Calculated properties

compound; space group; case; observed; theory; result
SnHfS4; I212121, No. 24; -; -; r²SCAN; calculated E_g 0.87 eV
1T-SnSe2; P-3m1; +2% uniaxial strain along [1-100]; unstrained SnSe2 (P-3m1): volume = 25.64 Å³/atom (diffraction); PET-MAD-S 1.6+D3(BJ) (machine-learned potential); atomic volume 26.3 Å³ per atom
NaLiTaNbO6; R3; -; -; PBE0; calculated min. direct gap 5.492 eV
MgV3Mn4O12; R-3; -; -; PBE+U; largest local magnetic moment (spin contribution) 4.420 μ_B
SnTiBa2O6; P4/mmm, No. 123; +4.5% uniaxial strain along [110]; -; GGA-PBEsol; "orientationally averaged effective hole mass (harmonic average) 1.119 m₀; E_strain 19.84 meV per atom; uniaxial tensile stress (negative in compression) 10.69 GPa"
Pb2Pd; I4/mcm, No. 140; +3% biaxial strain in the (001) plane; -; GGA-PBE; "density of states within about 0.2 eV of the Fermi energy 0.555 states/eV per atom; E_strain 13.43 meV per atom; average in-plane stress (σ_xx + σ_yy)/2 (tensile > 0) 2.844 GPa"
hafnium zirconate; Cmmm, No. 65; +1.5% biaxial strain in the (001) plane; -; GGA-PBEsol; "E_strain 5.885 meV per atom; average in-plane stress (σ_xx + σ_yy)/2 (tensile > 0) 5.214 GPa"
Zr3RhCo2Tl3; P-62c; -; -; GGA-PBE; atomic volume 19.0 Å³ per atom
Sn2NiAuAg4; P-4m2, No. 115; -; -; GGA-PBEsol; heat of formation -0.03 eV per atom
Sn9Pb; C2, No. 5; at 2 GPa; -; PBE+D3(BJ); density of states at the Fermi energy 0.430 states/eV per atom
TaNbP2; R-3m; -; -; r²SCAN; atomic volume 16.2 Å³ per atom
Rb2SiF6; Fm-3m; +1% uniaxial strain along [111]; -; PET-MAD-S 1.6 (machine-learned potential); "E_strain 0.143 meV per atom; uniaxial tensile stress (negative in compression) 0.281 GPa"